Calculated properties

DFT-PBEsol gives rock-salt calcia (remark: doubtful) a unit-cell parameter a of 4.776 angstrom and an average nearest-neighbor distance ⟨dNN⟩ of 2.388 angstrom. Experimentally, CaO (Fm-3m) has a = 4.807 Å (lime, rock-salt).

DFT-PBEsol predicts that Al3AsSb2 (space group P3m1, #156) (+3% uniaxial strain along [0001]) has a unit-cell parameter a of 4.222 angstrom, a lattice constant c of 10.73 angstrom, a volumetric mass density of 4.005 g cm⁻³, an average nearest-neighbor distance ⟨dNN⟩ of 2.581 angstrom, a d_min(Al–first shell) of 2.505 angstrom and a longest Al–neighbour distance in the first coordination sphere of 2.712 angstrom.

DFT-PBEsol gives antifluorite disodium selenide (space group Fm-3m, #225) a unit-cell parameter a of 6.778 angstrom, a volumetric mass density of 2.665 g cm⁻³, an average nearest-neighbor distance ⟨dNN⟩ of 2.935 angstrom and an average distance from Na to its 4 nearest neighbors of 2.935 angstrom. As measured, it has a = 6.823 Å (antifluorite) and a density of 2.5 g/cm³.

DFT-PBEsol gives niningerite (magnesium sulphide) (at 5 GPa) a unit-cell parameter a of 5.082 angstrom, a volumetric mass density of 2.853 g cm⁻³, an average nearest-neighbor distance ⟨dNN⟩ of 2.541 angstrom, a d_min(Mg–first shell) of 2.541 angstrom, a longest Mg–neighbour distance in the first coordination sphere of 2.541 angstrom and a volumetric strain of -5.485 %. When MgS (Fm-3m) at ambient pressure is measured, a = 5.2 Å (298 K, X-ray powder diffraction) and the density is 2.68 g/cm³ (pycnometry).

DFT-PBEsol predicts that rock-salt LaSb (space group Fm-3m) has a unit-cell parameter a of 6.450 angstrom, a volumetric mass density of 6.452 g cm⁻³, an average nearest-neighbor distance ⟨dNN⟩ of 3.225 angstrom and an average distance from Sb to its 6 nearest neighbors of 3.225 angstrom. Measurements on it find a = 6.48 Å (NaCl type (B1)).

DFT-PBEsol gives AlB2-type zirconium boride (space group P6/mmm, #191) a unit-cell parameter a of 3.154 angstrom, a lattice constant c of 3.508 angstrom, a volumetric mass density of 6.198 g cm⁻³, an average nearest-neighbor distance ⟨dNN⟩ of 2.057 angstrom and an average distance from Zr to its 12 nearest neighbors of 2.529 angstrom. In experiments on ZrB2 (P6/mmm), a = 3.169, c = 3.531 Å (C32 (AlB2 type)) and the density is 6.09 g/cm³ (X-ray density).

DFT-PBEsol gives α-Ti (space group P63/mmc) a unit-cell parameter a of 2.901 angstrom, a lattice constant c of 4.590 angstrom, a volumetric mass density of 4.752 g cm⁻³, an average nearest-neighbor distance ⟨dNN⟩ of 2.841 angstrom, a d_min(Ti–first shell) of 2.841 angstrom and a longest Ti–neighbour distance in the first coordination sphere of 2.901 angstrom. In experiments on it, a = 2.95, c = 4.681 Å (α (hcp), XRD) and the density is 4.5 g/cm³ (298 K).

DFT-PBEsol gives β-cristobalite silicon dioxide (space group I-42d, #122) (at 2 GPa) a unit-cell parameter a of 4.804 angstrom, a lattice constant c of 7.303 angstrom, a volumetric mass density of 2.368 g cm⁻³, an average nearest-neighbor distance ⟨dNN⟩ of 1.621 angstrom, a d_min(Si–first shell) of 1.621 angstrom and a longest Si–neighbour distance in the first coordination sphere of 1.621 angstrom. In the lab, SiO2 (amorphous, fused quartz fiber) at ambient pressure shows a density of 2.2 g/cm³. In the lab, SiO2 (β-cristobalite, I-42d) at ambient pressure shows a = 5.07, c = 7.17 Å.

DFT-PBEsol gives rock-salt strontium sulphide (space group Fm-3m, #225) a unit-cell parameter a of 5.968 angstrom, a volumetric mass density of 3.739 g cm⁻³, an average nearest-neighbor distance ⟨dNN⟩ of 2.984 angstrom, a d_min(S–first shell) of 2.984 angstrom and a longest S–neighbour distance in the first coordination sphere of 2.984 angstrom. In the lab, SrS (Fm-3m) shows a = 6.02 Å (298 K) and a density of 3.67 g/cm³ (x-ray).

DFT-PBEsol predicts that ScCu2 (space group I4/mmm, #139) has a unit-cell parameter a of 3.254 angstrom, a lattice constant c of 8.260 angstrom, a volumetric mass density of 6.534 g cm⁻³ and an average nearest-neighbor distance ⟨dNN⟩ of 2.644 angstrom.

DFT-PBEsol predicts that B2 MgTl (space group Pm-3m, #221) has a unit-cell parameter a of 3.616 angstrom, a volumetric mass density of 8.029 g cm⁻³, an average nearest-neighbor distance ⟨dNN⟩ of 3.132 angstrom and an average distance from Tl to its 8 nearest neighbors of 3.132 angstrom. In experiments on it, a = 3.635 Å (CsCl type (B2)).

DFT-PBEsol gives PbTiO3 (lead titanium oxide) (space group P4mm, #99) (+1% biaxial strain in the (001) plane) a unit-cell parameter a of 3.911 angstrom, a lattice constant c of 4.079 angstrom, a volumetric mass density of 8.067 g cm⁻³, an average nearest-neighbor distance ⟨dNN⟩ of 2.009 angstrom, a d_min(Pb–first shell) of 2.531 angstrom and a longest Pb–neighbour distance in the first coordination sphere of 2.795 angstrom. Experimentally, unstrained PbTiO3 (P4mm) has a density of 7.9 g/cm³ (single crystal). Experimentally, unstrained PbTiO3 (P4mm) has a = 3.899, c = 4.167 Å (158 K, diffraction).

DFT-PBEsol gives BeTe (beryllium telluride) (space group F-43m, #216) (at 2 GPa) a unit-cell parameter a of 5.550 angstrom, a volumetric mass density of 5.307 g cm⁻³, an average nearest-neighbor distance ⟨dNN⟩ of 2.403 angstrom, a d_min(Te–first shell) of 2.403 angstrom, a longest Te–neighbour distance in the first coordination sphere of 2.403 angstrom and a volumetric strain of -3.026 %. Measurements on BeTe (zincblende, F-43m) at ambient pressure find a = 5.6 Å and a density of 5.09 g/cm³ (calculated density).

DFT-r2SCAN gives rock-salt caesium fluoride (space group Fm-3m, #225) a unit-cell parameter a of 6.014 angstrom, a volumetric mass density of 4.638 g cm⁻³, an average nearest-neighbor distance ⟨dNN⟩ of 3.007 angstrom, a d_min(F–first shell) of 3.007 angstrom and a longest F–neighbour distance in the first coordination sphere of 3.007 angstrom. In experiments on it, a = 6.014 Å (NaCl structure, 298 K) and the density is 4.64 g/cm³ (single crystal).

DFT-PBEsol gives TaWMoP3 (space group P3m1) a unit-cell parameter a of 3.230 angstrom, a lattice constant c of 9.689 angstrom, a volumetric mass density of 10.50 g cm⁻³ and an average nearest-neighbor distance ⟨dNN⟩ of 2.456 angstrom.

DFT-PBEsol predicts that rutile stannic oxide (space group P4_2/mnm, #136) has a unit-cell parameter a of 4.773 angstrom, a lattice constant c of 3.216 angstrom, a volumetric mass density of 6.829 g cm⁻³, an average nearest-neighbor distance ⟨dNN⟩ of 2.067 angstrom and an average distance from Sn to its 6 nearest neighbors of 2.071 angstrom. Measurements on it find a = 4.74 Å and a density of 6.99 g/cm³ (cassiterite, gem-quality mineral).

DFT-PBEsol predicts that GaBP2 (space group R3m) (+3% uniaxial strain along [11-20]) has a unit-cell parameter a of 3.517 angstrom, a lattice constant c of 17.51 angstrom, a volumetric mass density of 3.718 g cm⁻³, an average nearest-neighbor distance ⟨dNN⟩ of 2.065 angstrom, a d_min(B–first shell) of 1.955 angstrom and a longest B–neighbour distance in the first coordination sphere of 2.152 angstrom.

DFT-PBEsol predicts that NaCl-type barium monoselenide has a unit-cell parameter a of 6.558 angstrom, a volumetric mass density of 5.093 g cm⁻³, an average nearest-neighbor distance ⟨dNN⟩ of 3.279 angstrom and an average distance from Se to its 6 nearest neighbors of 3.279 angstrom. Experiment gives it a = 6.59 Å (powder, X-ray diffraction) and a density of 5.02 g/cm³ (B1).

DFT-PBEsol predicts that 2H-silver gallate has a unit-cell parameter a of 2.986 angstrom, a lattice constant c of 12.37 angstrom, a volumetric mass density of 7.287 g cm⁻³ and an average nearest-neighbor distance ⟨dNN⟩ of 2.019 angstrom.

DFT-PBEsol gives HfTaN2 (space group P-6m2, #187) a unit-cell parameter a of 3.017 angstrom, a lattice constant c of 5.519 angstrom, a volumetric mass density of 14.79 g cm⁻³ and an average nearest-neighbor distance ⟨dNN⟩ of 2.207 angstrom.

DFT-PBEsol gives zinc-blende GaAs (space group F-43m) a unit-cell parameter a of 5.664 angstrom, a volumetric mass density of 5.287 g cm⁻³, an average nearest-neighbor distance ⟨dNN⟩ of 2.453 angstrom, a d_min(As–first shell) of 2.453 angstrom and a longest As–neighbour distance in the first coordination sphere of 2.453 angstrom. Measurements on it find a = 5.65 Å (300 K) and a density of 5.316 g/cm³ (zincblende, 300 K).

DFT-PBEsol gives D022 niobium trialuminide a unit-cell parameter a of 3.823 angstrom, a lattice constant c of 8.569 angstrom, a volumetric mass density of 4.609 g cm⁻³ and an average nearest-neighbor distance ⟨dNN⟩ of 2.703 angstrom. Measurements on NbAl3 (I4/mmm) find a = 3.848, c = 8.615 Å (tetragonal). Measurements on NbAl3 (tetragonal, I4/mmm) find a density of 4.46 g/cm³ (theoretical density).

DFT-PBEsol predicts that Al2PSb (space group P3m1) (at 1 GPa) has a unit-cell parameter a of 4.074 angstrom, a lattice constant c of 6.742 angstrom, a volumetric mass density of 3.542 g cm⁻³, an average nearest-neighbor distance ⟨dNN⟩ of 2.440 angstrom, a d_min(Al–first shell) of 2.369 angstrom and a longest Al–neighbour distance in the first coordination sphere of 2.650 angstrom.

DFT-PBEsol gives Ga2AlAs3 (space group P3m1, #156) a unit-cell parameter a of 4.009 angstrom, a lattice constant c of 9.813 angstrom, a volumetric mass density of 4.756 g cm⁻³ and an average nearest-neighbor distance ⟨dNN⟩ of 2.452 angstrom.